DFT results

Pb4SnTe5 (No. 139)
functional: r²SCAN+rVV10
K0: 45 GPa

In2Ga4O9 (No. 165)
functional: r2SCAN
equilibrium crystal shape (ECS) elongation: 1
particle flatness (Wulff model): 1.09
average surface energy γ_avg of the Wulff particle: 1.36 J m-2
5 nm particle formation energy: -1.844 eV atom⁻¹
sphericity of the equilibrium crystal shape: 0.95

LaMgGa3 (I-4m2), (112) surface
functional: r²SCAN+rVV10
WF: 3.9 eV

BaAuGa2Ge (No. 107)
functional: r2SCAN
volume: 23 Å^3/atom

Ba2CaPd3O6 (No. 69)
functional: GW (G0W0 from r²SCAN)
computed E_gap: 3.1 eV

double perovskite Ba2ZnMoO6
functional: HSE06
computed E_gap: 3.6 eV

ordered MgTe0.75S0.25 (100) surface (No. 25)
functional: r2SCAN
E_surf: 0.4 J m-2

strontium orthoborate (No. 58)
functional: r2SCAN
volume: 15 Å^3/atom
experiment: Sr3(BO3)2 (R-3c): volume 13.48 Å³/atom (diffraction)

ZnRuO4 (P2/c)
functional: r2SCAN
shear elastic modulus: 62 GPa
Young's modulus: 164 GPa

BaRh2Si9 (No. 15)
functional: HSEsol
magnetic moment: 0.0 μB per atom

Li3YCu8 (R3m)
functional: r2SCAN
ΔHf: -0.1 eV atom⁻¹

8H-silicon carbide, Rh atom occupying a Si lattice site (RhSi)
functional: r²SCAN, against HSE06's band edges
donor ionization energy: 0.84 eV
acceptor ionization energy: 2.29 eV
depth of the deepest CTL from the closest band edge: 0.84 eV

La2PdO4 (No. 64)
functional: HSE06
computed min. direct gap: 1.42 eV
computed SOC-corrected band gap: 1.38 eV

Ni2TiSi (Pnma)
functional: r2SCAN
volume: 12 Å^3/atom

La4Pb2C (No. 139)
functional: r2SCAN
magnetic moment: 0.0 μB per atom

NdRh3Sb2 (C2/m)
functional: RPBE
N adsorption energy (RPBE): 0.15 eV